First-principles data

| compound | space group | case | method | remark | V/N [Å³/atom] | measured |
|---|---|---|---|---|---|---|
| rhombohedral Se10Sn4W | R3m, No. 160 | - | rVV10 | - | 25 | - |
| tetragonal MnPd3Zn4 | P4/mmm, No. 123 | under biaxial strain of +1% in the (001) plane | MACE-MPA-0 (machine-learned potential) | - | 14 | - |
| monoclinic AsB4NP2 | Pm, No. 6 | - | GFN1-xTB (tight binding) | - | 11 | - |
| NbO2 | I41/amd | - | GGA-PBEsol | - | 12 | NbO2 (I41/a): volume = 11.59 Å³/atom (diffraction) |
| orthorhombic Nb2Se8TaW | Pmm2, No. 25 | - | HSE06+D3(BJ) | - | 20 | - |
| Si | Ia-3 | +2.4% uniaxial strain along [001] | GFN1-xTB (tight binding) | - | 20 | unstrained Si (Ia-3): volume = 18.26 Å³/atom (diffraction) |
| tetragonal CoTi5Zn4 | P4/mmm, No. 123 | - | HSE | - | 15 | - |
| orthorhombic CdHgSe5Zn3 | Imm2, No. 44 | - | GGA-PBEsol | - | 25 | - |
| cubic Li6W | Fm-3m, No. 225 | - | GGA-PBEsol | doubtful: a missing or small moment may come from starting with too little spin, or none | 18 | - |
| Ga4AlInN6 | Cmmm | -0.8% uniaxial strain along [001] | rev-vdW-DF2 | - | 10 | - |
| cubic metallic silver (Ag) | Im-3m, No. 229 | under 2.5 GPa | DFT-LDA | - | 16 | Ag (Fm-3m) at ambient pressure: volume = 17.05 Å³/atom (293 K, diffraction) |
| monoclinic K2SeSnTe | P21/m, No. 11 | uniaxially strained by +1.5% along [010] | r²SCAN | - | 40 | - |
| trigonal PtSe6SnZr | P3m1, No. 156 | - | rev-vdW-DF2 | - | 24 | - |
| monoclinic tin niobate (SnNb2O6) | C2/c, No. 15 | - | GGA-PBEsol | - | 13 | volume = 12.87 Å³/atom (diffraction) |
| V4W5 | I4/mmm | - | r²SCAN | - | 15 | - |
| tetragonal Au4Nb | I4/m, No. 87 | - | PET-OMat-S (machine-learned potential) | - | 18 | - |
| tetragonal SSeSi | P4/mbm, No. 127 | - | mBEEF | - | 19 | - |
| monoclinic Al4CuRu | C2/m, No. 12 | uniaxially strained by -1.5% along [100] | GGA-PBEsol | - | 14 | - |
| ZnHg4SeTe4 | Imm2 | - | Stillinger-Weber (force field) | - | 31 | - |
| monoclinic AsB4N2P | Cm, No. 8 | - | r²SCAN | - | 10 | - |
| InGa3BP5 | R3m | -1.5% biaxial strain in the (11-20) plane | GGA-PBEsol | - | 19 | - |
| orthorhombic AuC2V5 | Immm, No. 71 | - | GGA-PBEsol | - | 11 | - |
| rhombohedral Al2InN7Sc4 | R-3m, No. 166 | under 3 GPa | SevenNet-0+D3(BJ) (machine-learned potential) | - | 10 | - |
| triclinic Au3CuIr4Ni2Pt6 | P1, No. 1 | under 3 GPa | CHGNet 0.3.0 (machine-learned potential) | - | 15 | - |